Hg$_5$SeTe$_4$ (I4/mmm), at the lattice parameters of Pb$_5$SeTe$_4$
functional: GGA-PBEsol
DOS near E$_F$ (about ±0.2 eV): 0.766 states/eV per atom

NbW$_2$Si$_6$ (C222)
functional: r²SCAN
volume: 13.7 A^3/atom

Ag$_6$TeSe$_5$ (P3m1), -0.75% uniaxial deformation along [0001]
functional: GGA-PBEsol
volume: 24.8 A^3/atom

tantalum phosphide (P6$_3$/mmc), P = 2.5 GPa
functional: GGA-PBE
volume change: -1.237 %

Al$_4$AsP$_3$ (P-43m)
functional: GGA-PBEsol
volume: 21.1 A^3/atom

Sr$_2$Pt$_5$Zn$_5$ (Amm2)
functional: r2SCAN+D3(BJ)+SOC
remark: doubtful: it includes the strain energy of another functional's geometry
formation enthalpy: -0.65 eV per atom

InAl$_5$P$_3$As$_3$ (Cm)
functional: PET-MAD-S 1.6 (machine-learned potential)
G$_{VRH}$: 39.93 GPa
E$_{Hill}$: 100.8 GPa
Hill-averaged Poisson ratio: 0.262
Vickers hardness (empirical model): 6.030 GPa
speed of sound (longitudinal, polycrystalline): 5.958 km s⁻¹
aggregate shear-wave velocity V$_S$: 3.385 km s⁻¹

cupric oxide (P4$_2$/mmc), -1% uniaxial deformation along [110]
functional: GGA-PBE
lattice parameter along the a axis: 2.947 Å
c: 5.154 Å
D$_{calc}$: 5.904 g/cc
average distance from each atom to its closest neighbor: 1.957 Å
shortest O–X distance (X in the first shell): 1.957 Å
longest O–X distance (X = first-shell neighbor): 1.957 Å
measured: unstrained CuO (monoclinic, C2/c): density = 6.4 g/cm³ (298 K)

Zr$_2$N$_2$O (I4/mmm)
functional: DFT-LDA
remark: doubtful
orientationally averaged effective hole mass (harmonic average): 0.656 m0

In$_2$GaAs$_3$ (P6$_3$mc), +1% isotropic strain within the (0001) plane
functional: PET-MAD-S 1.6 (machine-learned potential)
E$_{strain}$: 2.131 meV/atom
mean in-plane stress σ$_∥$ (positive = tensile): 1.237 GPa

PbCdSeTe (Amm2)
functional: GGA-PBEsol
longest Pb–X distance (X = first-shell neighbor): 3.244 Å

cinnabar HgTe (P3121), at 2 GPa
functional: HSE
calculated direct band gap: 1.040 eV
measured: HgTe (F-43m) at ambient pressure: band gap = 0 eV (a semimetal, at an unstated temperature)

PbCdSSe (R3m), -2% uniaxial deformation along [0001]
functional: revTPSS
calculated band-gap energy: 0.76 eV

ZrSSe (C2/m), -0.75% uniaxial deformation along [010]
functional: GFN1-xTB (tight binding)
remark: doubtful: it relaxed to a cell whose proportions differ from the given one's by over 8%
E$_{strain}$: 0.276 meV/atom
stress along the uniaxial loading direction (positive for tension): -0.511 GPa

PtPd$_2$NiSi$_2$ (P-4m2), +0.75% isotropic strain within the (100) plane
functional: GGA-PBE
DOS near E$_F$ (about ±0.2 eV): 0.526 states/eV per atom

W2NbCrN4 (P3m1)
functional: GGA-PBEsol
formation enthalpy: -0.67 eV per atom

BiGaO$_3$ (R3c)
functional: MACE-MPA-0 (machine-learned potential)
C$_{44}$: 36.13 GPa
Hill-averaged Poisson ratio: 0.328
speed of sound (longitudinal, polycrystalline): 4.279 km s⁻¹
aggregate shear-wave velocity V$_S$: 2.164 km s⁻¹
Debye temperature from elastic constants: 310.1 K

Tl$_2$CdSnTe$_4$ (I-42m), at the lattice parameters of Tl$_2$CdGeTe$_4$
functional: GGA-PBE
average distance from each atom to its closest neighbor: 3.019 Å
average nearest-neighbor distance at the 4-coordinate Sn site: 2.812 Å

cubic cesium lead chloride (Pm-3m)
functional: GGA-PBEsol
calculated direct band gap: 1.840 eV

Cu3BrI2 (Cc)
functional: vdW-DF
bulk elastic modulus: 38 GPa

cubic strontium titanate
functional: GGA-PBEsol
remark: without LO-TO splitting
maximum zone-center phonon frequency (no LO-TO splitting): 533 cm^-1
measured: highest zone-centre phonon = 546.1 cm⁻¹ (cubic perovskite, single crystal, 300 K, FTIR reflectivity)

BaCuRuAs$_2$ (I-4m2)
functional: GGA-PBE
volume: 21.8 A^3/atom

K$_3$MnF$_5$ (P4/mbm)
functional: PBE+U
formation enthalpy: -2.86 eV per atom

Ta$_5$FeBi$_3$ (P6$_3$/mcm)
functional: GGA-PBE
calculated E$_{CBM}$ − E$_{VBM}$ over the mesh k-points only (may exceed the true E$_g$, taken as 0 if below 0.1 eV): 0.00 eV